Simulation summary

Formula; Symmetry; System; Theory; Remark; Result; experiment
monoclinic Mg2MnIBr5; Cm, monoclinic; opposite spins on successive (010) layers; rVV10; -; "maximum site-projected spin moment 4.491 μB; ΔE vs. FM start -0.71 meV per Mn atom"; -
RaMoF6; R-3m; +1% biaxial strain in the (11-20) plane; DFT-r2SCAN; -; "maximum site-projected spin moment 1.706 μB; avg. in-plane stress (+ = tension) 0.740 GPa"; -
NdCuSn3; I4mm; -; rMS-RPBEl; not the ground state; maximum site-projected spin moment 3.230 μB; -
C10H12Br2CuN4O2; P-1; at 1 GPa; rVV10; -; maximum site-projected spin moment 0.483 μB; -
RbCuMnTe2; I-4m2; +1.2% uniaxial strain along [001]; SCAN+rVV10; -; "maximum site-projected spin moment 4.286 μB; ΔE vs. the undeformed cell 0.415 meV per atom; σ_uniaxial (tensile > 0) 0.411 GPa"; -
trigonal V2Pt3S4Se6; P3m1, trigonal; -; HSE06+D3(BJ); -; maximum site-projected spin moment 1.366 μB; -
trigonal CaMnWO6; P312, trigonal; -; PBEsol+SOC; -; "maximum site-projected spin moment 2.698 μB; highest atom-resolved orbital moment m_L in absolute value 0.022 μB"; -
DyMoO4; I41/amd; -; DFT-HSE06; -; maximum site-projected spin moment 4.928 μB; -
rhombohedral HoKSe2; R-3m, rhombohedral; same cell size and shape as HoTlSe2; DFT-PBEsol; -; maximum site-projected spin moment 3.791 μB; -
Li2MnSiSe4; I-42m; -; optB86b-vdW; -; maximum site-projected spin moment 4.174 μB; -
tetragonal CrPt5; P4/mmm, tetragonal; -; PBEsol+SOC; doubtful: the run may have ended in a false, metastable or unconverged electronic or spin state; "maximum site-projected spin moment 0.367 μB; highest atom-resolved orbital moment m_L in absolute value 0.009 μB"; -
monoclinic CuZnS2O8; C2/m, monoclinic; -; HISS; -; maximum site-projected spin moment 0.848 μB; -
La2FeScSe6; Fm-3m; on the lattice of La2FeAlSe6; DFT-r2SCAN; doubtful; maximum site-projected spin moment 0.968 μB; -
Cr3Pd; Pm-3n; on the lattice of V3Pd; DFT-PBEsol; -; maximum site-projected spin moment 0.000 μB; -
trigonal KMnBiCl6; P312, trigonal; opposite spins on successive (0001) layers; DFT-r2SCAN; -; "maximum site-projected spin moment 4.532 μB; ΔE vs. FM start -0.47 meV per Mn atom"; -
orthorhombic SrCuCrS3; Cmcm, orthorhombic; parallel (FM) spin order; DFT-r2SCAN; -; maximum site-projected spin moment 2.832 μB; -
tetragonal La2NiSnO6; P4/mmm, tetragonal; -; DFT-PBEsol; doubtful; maximum site-projected spin moment 0.437 μB; -
trigonal Co5Pd; P-3m1, trigonal; -; DFT-PBEsol; -; maximum site-projected spin moment 1.777 μB; -
monoclinic Nb2MnTe4; C2/m, monoclinic; 120° magnetic spiral; DFT-HSE06; -; "maximum site-projected spin moment 4.259 μB; ΔE vs. the calculation with initially parallel spins -1.158 meV per Mn atom"; -
trigonal W3VS6Se2; P3m1, trigonal; under an applied pressure of 1 GPa; HSE03; -; maximum site-projected spin moment 0.994 μB; -
monoclinic Ca2CrVO6; C2/m, monoclinic; same cell size and shape as Ca2CrTaO6; DFT-HSE06; -; maximum site-projected spin moment 2.804 μB; -
monoclinic Mn2NbTe4; C2/m, monoclinic; -; DFT-HSE06; -; maximum site-projected spin moment 4.364 μB; -
cubic Mn2CoAl; F-43m, cubic; -; DFT-PBEsol; doubtful; maximum site-projected spin moment 2.417 μB; -
orthorhombic Pb2FeTaO6; Pmm2, orthorhombic; uniaxially strained by -1% along [001]; r2SCAN+SOC; not the ground state; "maximum site-projected spin moment 4.123 μB; highest atom-resolved orbital moment m_L in absolute value 0.015 μB"; unstrained Pb2FeTaO6 (alloy, R3m): ordered moment 3.08 μB (for Fe, 10 K, neutron powder diffraction)